First-principles data

At the LDA level, NiIn4 (space group R-3m) shows a density of states within about 0.4 eV of the Fermi level of 0.489 states/eV per atom.

At the r2SCAN level, a sheet of 1T-HfSe$_{2}$ (space group P$\bar{3}$m1) (4 layers thick) shows a calculated smallest direct gap of 1.749 eV. When bulk HfSe2 (1T, P-3m1) is measured, the smallest direct gap is 2.02 eV (reflectivity).

According to HSE06, orthorhombic ScInGaAl$_{2}$N$_{5}$ (space group C222$_{1}$) has a calculated band gap of 3.5 eV.

According to r2SCAN+SOC, V$_{\mathrm{Ga}}^{0}$ (4-fold site) in tetragonal SrPtNiGa$_{2}$ (space group P4/nmm) (supercell size: 30 atoms) has a density of states within about 0.4 eV of the Fermi level of 0.495 states/eV per atom.

At the DD-r2SCANH level, V$_{\mathrm{Ba}}^{0}$ in orthorhombic BaZnOS (space group Pca2$_{1}$) (supercell size: 32 atoms) (remark: doubtful) shows a calculated gap between filled and empty levels of 1.393 eV.

According to r2SCAN+D3(BJ)-ATM, S$_{\mathrm{I}}$ in triclinic NbSe$_{2}$IBr (space group P$\bar{1}$) (1 of 6 replaced) has a substitution energy of 0.9 eV.

At the PBEsol level, hexagonal Ba$_{5}$Cd$_{6}$ (space group P$\bar{6}$m2) shows a calculated band gap of 0.0 eV.

According to PBEsol, Zn$_{\mathrm{Mo}}$ (site 2 of 2) in β′-MoO$_{3}$ (1 of 8 replaced) has a net spin moment of the cell of 4 μB and a largest spin moment on one atom of 1.101 μB.

At the PET-OMAD-S (machine-learned potential) level, B$_{\mathrm{C}}$ (site 3 of 5) in rhombohedral WTi$_{2}$Si$_{2}$C$_{5}$ (space group R3m) (1 of 20 replaced) shows a substitution energy of 2.1 eV.

At the r2SCAN level, a (101)-oriented tetragonal Y$_{3}$RuNi$_{2}$ surface (space group P4/mmm) (12.7-Å-thick slab) shows a mean distance to the nearest neighbour of 2.777 Å, a distance between the film's outermost nuclei of 11.67 Å and a shortest distance between two atoms of 2.655 Å.

At the PBEsol level, the (100) surface of Sc5GeS5 (space group C2/m) (11.0 Å film) shows a surface energy of 1.6 J/m2.

According to r2SCAN, a (10$\bar{1}$0)-oriented hexagonal UCoAl surface (space group P$\bar{6}$2m) (5.6-Å-thick slab) (remark: doubtful: it includes the strain energy of another functional's geometry) has a surface energy of 1.8 J/m2.

At the SevenNet-0 (machine-learned potential) level, cubic KRbLiHgF$_{6}$ (space group F$\bar{4}$3m) (remark: doubtful: the cell and its end members may not have kept one structure) shows an energy of mixing from Rb2LiHgF6 and K2LiHgF6 in the Fm-3m structure of 1.755 meV/atom.

According to PBEsol, Fe3Si (space group P4/mmm) has a lattice constant a of 3.872 Å and a lattice constant c of 2.790 Å.

According to r2SCAN+rVV10, a (001)-oriented monoclinic Ni$_{2}$Cu surface (space group C2/c) (6.1-Å-thick slab) has a calculated band gap of 0.0 eV.

According to MACE-MPA-0+D3(BJ) (machine-learned potential), monoclinic Hg$_{4}$TeSO$_{8}$ (space group P2) has a volume of 19 Å³/atom.